Calculated properties

[r²SCAN] silica (P212121, orthorhombic), ε_biax = +2% in the (010) plane: cell parameter a = 7.068 angstrom, length of lattice vector b = 7.194 angstrom, cell parameter along the c axis = 7.084 angstrom, ρ = 2.216 g/cm³, average nearest-neighbour interatomic distance = 1.612 angstrom, shortest bond length from Si to its first coordination sphere = 1.612 angstrom [experimental value: unstrained SiO2 (amorphous, quartz glass): density = 2.21 g/cm³ (293 K)]
[r²SCAN] Pb2RuTaO6 (P4/mmm, tetragonal), 15 GPa: cell parameter a = 3.937 angstrom, cell parameter along the c axis = 7.834 angstrom, ρ = 10.84 g/cm³, average nearest-neighbour interatomic distance = 2.088 angstrom, shortest bond length from Ru to its first coordination sphere = 1.968 angstrom, d_max from Ru to its first coordination shell = 1.987 angstrom
[HSE06] Ag2CdSiSe3Te (Cm, monoclinic): cell parameter a = 8.502 angstrom, length of lattice vector b = 8.345 angstrom, cell parameter along the c axis = 7.425 angstrom, ρ = 5.489 g/cm³, average nearest-neighbour interatomic distance = 2.460 angstrom, interaxial angle β in the conventional cell = 124.1 deg
[HSE06] Cs2AlH4F (P4/mmm): cell parameter a = 6.408 angstrom, cell parameter along the c axis = 3.948 angstrom, ρ = 3.236 g/cm³, average nearest-neighbour interatomic distance = 2.091 angstrom
[r2SCAN+rVV10] Ga3B3N4P2 (P3m1, trigonal): cell parameter a = 2.922 angstrom, cell parameter along the c axis = 17.94 angstrom, ρ = 4.500 g/cm³, average nearest-neighbour interatomic distance = 1.743 angstrom
[r²SCAN] Nb5Si3 (I4/mcm), -3.6% biaxial strain in the (110) plane: cell parameter a = 6.553 angstrom, cell parameter along the c axis = 11.46 angstrom, ρ = 7.425 g/cm³, average nearest-neighbour interatomic distance = 2.522 angstrom, shortest bond length from Nb to its first coordination sphere = 2.518 angstrom, d_max from Nb to its first coordination shell = 3.170 angstrom [experimental value: unstrained Nb5Si3 (α, tetragonal, I4/mcm): a = 6.583 Å; unstrained Nb5Si3 (β, W5Si3 type, I4/mcm): density = 7.15 g/cm³]
[GGA-PBEsol] CuAu-ordered InGaP2 (P-4m2), -2.4% biaxial strain in the (001) plane: cell parameter a = 3.893 angstrom, cell parameter along the c axis = 5.822 angstrom, ρ = 4.638 g/cm³, average nearest-neighbour interatomic distance = 2.396 angstrom, shortest bond length from Ga to its first coordination sphere = 2.358 angstrom, d_max from Ga to its first coordination shell = 2.358 angstrom
[r2SCAN+D3(BJ)] C14H16Ag2N6O8 (P-1, triclinic), 4 GPa: cell parameter a = 7.175 angstrom, length of lattice vector b = 7.721 angstrom, cell parameter along the c axis = 8.490 angstrom, ρ = 2.628 g/cm³, average nearest-neighbour interatomic distance = 1.190 angstrom, shortest bond length from N to its first coordination sphere = 1.241 angstrom [experimental value: C14H16Ag2N6O8 (P-1): a = 8.076, b = 8.084, c = 8.808 Å (153 K, on the paper's own axes)]
[rVV10] iron oxybromide (P2/c, monoclinic): cell parameter a = 3.519 angstrom, length of lattice vector b = 8.297 angstrom, cell parameter along the c axis = 5.050 angstrom, ρ = 4.684 g/cm³, average nearest-neighbour interatomic distance = 2.128 angstrom, interaxial angle β in the conventional cell = 133.1 deg
[HSE06+D3] C12H9NOS2 (P21/c, monoclinic), 2 GPa: cell parameter a = 6.685 angstrom, length of lattice vector b = 6.817 angstrom, cell parameter along the c axis = 21.40 angstrom, ρ = 1.686 g/cm³, average nearest-neighbour interatomic distance = 1.202 angstrom, shortest bond length from N to its first coordination sphere = 1.366 angstrom
[r2SCAN+rVV10] lead selenide (P63mc, hexagonal): cell parameter a = 4.123 angstrom, cell parameter along the c axis = 17.38 angstrom, ρ = 7.429 g/cm³, average nearest-neighbour interatomic distance = 2.805 angstrom [experimental value: PbSe (clausthalite, Fm-3m): density = 8.28 g/cm³ (calculated from X-ray cell)]
[r²SCAN] CaIr2In2 (I4/mmm, tetragonal), uniaxial strain ε = +3% along [001]: cell parameter a = 4.358 angstrom, cell parameter along the c axis = 11.46 angstrom, ρ = 9.979 g/cm³, average nearest-neighbour interatomic distance = 2.732 angstrom, shortest bond length from Ir to its first coordination sphere = 2.441 angstrom, d_max from Ir to its first coordination shell = 2.730 angstrom
[r²SCAN] Hf2OCl5 (I4/mmm, tetragonal): cell parameter a = 6.999 angstrom, cell parameter along the c axis = 8.923 angstrom, ρ = 4.181 g/cm³, average nearest-neighbour interatomic distance = 2.287 angstrom, shortest bond length from O to its first coordination sphere = 1.930 angstrom, d_max from O to its first coordination shell = 1.930 angstrom
[GGA-PBEsol] Co3Ni3Pt2 (Pmmm, orthorhombic): cell parameter a = 3.594 angstrom, length of lattice vector b = 3.645 angstrom, cell parameter along the c axis = 7.151 angstrom, ρ = 13.17 g/cm³, average nearest-neighbour interatomic distance = 2.531 angstrom
[r2SCAN+D3(BJ)] C9H5N (P-1, triclinic), ε_biax = -0.75% in the (001) plane: cell parameter a = 3.729 angstrom, length of lattice vector b = 8.729 angstrom, cell parameter along the c axis = 10.21 angstrom, ρ = 1.311 g/cm³, average nearest-neighbour interatomic distance = 1.147 angstrom, shortest bond length from H to its first coordination sphere = 1.081 angstrom
[r²SCAN] HfTiZr2Ta4Ge4 (P4mm, tetragonal): cell parameter a = 3.854 angstrom, cell parameter along the c axis = 14.68 angstrom, ρ = 10.84 g/cm³, average nearest-neighbour interatomic distance = 2.745 angstrom, shortest bond length from Hf to its first coordination sphere = 2.791 angstrom, d_max from Hf to its first coordination shell = 2.799 angstrom
[r²SCAN] Sc4NiPt3Cu4Sn4 (P-43m, cubic): cell parameter a = 6.436 angstrom, ρ = 9.673 g/cm³, average nearest-neighbour interatomic distance = 2.754 angstrom, shortest bond length from Sc to its first coordination sphere = 2.759 angstrom, d_max from Sc to its first coordination shell = 3.279 angstrom
[r²SCAN] VNiSi (Pnma, orthorhombic), ε_biax = -2% in the (010) plane: cell parameter a = 5.856 angstrom, length of lattice vector b = 3.579 angstrom, cell parameter along the c axis = 6.748 angstrom, ρ = 6.469 g/cm³, average nearest-neighbour interatomic distance = 2.313 angstrom, shortest bond length from Si to its first coordination sphere = 2.235 angstrom [experimental value: VNiSi (Pnma): a = 5.956 Å (powder, Guinier X-ray diffraction, on the paper's own axes)]
[GGA-PBEsol] boron nitride (F-43m, cubic), ε_biax = -1% in the (111) plane: cell parameter a = 3.586 angstrom, ρ = 3.576 g/cm³, average nearest-neighbour interatomic distance = 1.549 angstrom, shortest bond length from N to its first coordination sphere = 1.549 angstrom, d_max from N to its first coordination shell = 1.563 angstrom, lattice strain Δd/d_0 of the (111) planes = 0.165 % [experimental value: BN (zinc blende, F-43m): a = 3.615 Å (high-pressure form); unstrained BN (zincblende, F-43m): density = 3.45 g/cm³ (experimental, not X-ray)]
[HSE06] CdMg7S6Se2 (P3m1, trigonal), ε_biax = +1% in the (0001) plane: cell parameter a = 4.113 angstrom, cell parameter along the c axis = 26.38 angstrom, ρ = 2.719 g/cm³, average nearest-neighbour interatomic distance = 2.474 angstrom, shortest bond length from Cd to its first coordination sphere = 2.537 angstrom, d_max from Cd to its first coordination shell = 2.556 angstrom
[r²SCAN] Sc4CSeS2 (P-1, triclinic), ε_biax = +2.4% in the (001) plane: cell parameter a = 7.352 angstrom, length of lattice vector b = 7.440 angstrom, cell parameter along the c axis = 7.313 angstrom, ρ = 3.930 g/cm³, average nearest-neighbour interatomic distance = 2.472 angstrom, shortest bond length from C to its first coordination sphere = 2.314 angstrom
[r2SCAN+D3(BJ)] SrPdCl6 (R-3m, rhombohedral) (remark: doubtful): cell parameter a = 9.519 angstrom
[r²SCAN] CdZnTe2 (Pna21, orthorhombic), uniaxial strain ε = -2.4% along [001]: cell parameter a = 7.768 angstrom, length of lattice vector b = 9.014 angstrom, cell parameter along the c axis = 7.168 angstrom, ρ = 5.731 g/cm³, average nearest-neighbour interatomic distance = 2.680 angstrom, shortest bond length from Cd to its first coordination sphere = 2.819 angstrom
[GGA-PBEsol] D03 Fe3Ge, uniaxial strain ε = +1.5% along [111]: cell parameter a = 5.649 angstrom, ρ = 8.850 g/cm³, average nearest-neighbour interatomic distance = 2.436 angstrom, shortest bond length from Ge to its first coordination sphere = 2.436 angstrom, d_max from Ge to its first coordination shell = 2.477 angstrom, avg. transverse strain ε_T = -0.351 % [experimental value: Fe3Ge (Fm-3m): a = 5.77 Å (nanostructure, HAADF-STEM)]
[r²SCAN] β-silver aluminate: cell parameter a = 5.391 angstrom, length of lattice vector b = 6.969 angstrom, cell parameter along the c axis = 5.421 angstrom, ρ = 5.441 g/cm³, average nearest-neighbour interatomic distance = 1.904 angstrom, shortest bond length from O to its first coordination sphere = 1.754 angstrom [experimental value: a = 5.431, b = 6.98, c = 5.375 Å (diffraction, on the paper's own axes)]
[r²SCAN] Sc4NO3 (Pm-3m): cell parameter a = 4.454 angstrom, ρ = 4.544 g/cm³, average nearest-neighbour interatomic distance = 2.227 angstrom
[r2SCAN+D3(BJ)] Ba2BiSb3O8 (Cm, monoclinic): cell parameter a = 19.71 angstrom, length of lattice vector b = 4.270 angstrom, cell parameter along the c axis = 6.813 angstrom, ρ = 5.703 g/cm³, average nearest-neighbour interatomic distance = 2.080 angstrom, interaxial angle β in the conventional cell = 97.20 deg
[r²SCAN] Zr2Fe8SiGe3 (Amm2, orthorhombic), NSP calculation: cell parameter a = 3.670 angstrom, length of lattice vector b = 9.852 angstrom, cell parameter along the c axis = 9.902 angstrom, ρ = 8.119 g/cm³, average nearest-neighbour interatomic distance = 2.373 angstrom
[r²SCAN] InB3NP3 (Pm, monoclinic): cell parameter a = 5.698 angstrom, length of lattice vector b = 2.672 angstrom, cell parameter along the c axis = 7.449 angstrom, ρ = 3.934 g/cm³, average nearest-neighbour interatomic distance = 1.884 angstrom, interaxial angle β in the conventional cell = 108.9 deg
[r²SCAN] AgAu (Pmma): cell parameter a = 4.814 angstrom, length of lattice vector b = 2.855 angstrom, cell parameter along the c axis = 5.078 angstrom, ρ = 14.51 g/cm³, average nearest-neighbour interatomic distance = 2.855 angstrom
[rev-vdW-DF2] LiO2Cl (Cmcm): cell parameter a = 5.219 angstrom, length of lattice vector b = 6.995 angstrom, cell parameter along the c axis = 6.081 angstrom, ρ = 2.225 g/cm³, average nearest-neighbour interatomic distance = 1.693 angstrom
[GGA-PBEsol] BaSr3La2O6 (C2, monoclinic): cell parameter a = 6.326 angstrom, length of lattice vector b = 10.97 angstrom, cell parameter along the c axis = 6.319 angstrom, ρ = 6.211 g/cm³, average nearest-neighbour interatomic distance = 2.501 angstrom, interaxial angle β in the conventional cell = 109.4 deg